## Ir3TeBr7 (space group Cm, no. 8)
r2SCAN+rVV10 results
average volume per atom: 26.1 Å3/atom

## BaCa2 (space group I4/mmm, no. 139)
r2SCAN meta-GGA results
average volume per atom: 50.8 Å3/atom

## ErIr3B2 (space group P6/mmm, no. 191)
r2SCAN meta-GGA results
average volume per atom: 13.2 Å3/atom
measured: ErIr3B2 (C2/m): volume = 13.11 Å³/atom (diffraction)

## AgBiSn2Se4 (space group Cm)
HSEsol results
average volume per atom: 25.5 Å3/atom

## LaNiB (space group P213)
DFT (PBE) results
average volume per atom: 16.2 Å3/atom

## Y2Fe15Ga2 (space group R-3m, no. 166)
r2SCAN meta-GGA results
average volume per atom: 14.0 Å3/atom

## Ba2Mg(BO3)2 (space group R-3m, no. 166)
r2SCAN meta-GGA results
average volume per atom: 12.4 Å3/atom
measured: volume = 12.38 Å³/atom (diffraction)

## ZrTi2N3I3 (space group Pmmn, no. 59)
r2SCAN+rVV10 results
average volume per atom: 22.0 Å3/atom

## NbTeI (space group C2/m, no. 12)
r2SCAN+rVV10 results
average volume per atom: 29.1 Å3/atom

## Ba2Eu(BO3)2 (space group C2/m, no. 12)
r2SCAN meta-GGA results
average volume per atom: 14.6 Å3/atom

## CsCN (cesium cyanide) (space group R3m, no. 160)
DFT (PBE) results
average volume per atom: 26.9 Å3/atom

## K3Cl7 (space group C2/m, no. 12)
r2SCAN meta-GGA results
average volume per atom: 32.5 Å3/atom

## Tl2Ti2F9 (space group P1, no. 1)
r2SCAN+U results
average volume per atom: 16.6 Å3/atom

## Rb2NiPdF6 (space group R3m)
r2SCAN+U results
average volume per atom: 15.8 Å3/atom

## BeCl2 (beryllium chloride) (space group Pn-3m, no. 224)
r2SCAN0 results
average volume per atom: 43.1 Å3/atom
measured: BeCl2 (Ibam): volume = 22.58 Å³/atom (diffraction)

## Ca3PbSe4 (space group Pm-3m, no. 221)
r2SCAN+rVV10 results
average volume per atom: 26.7 Å3/atom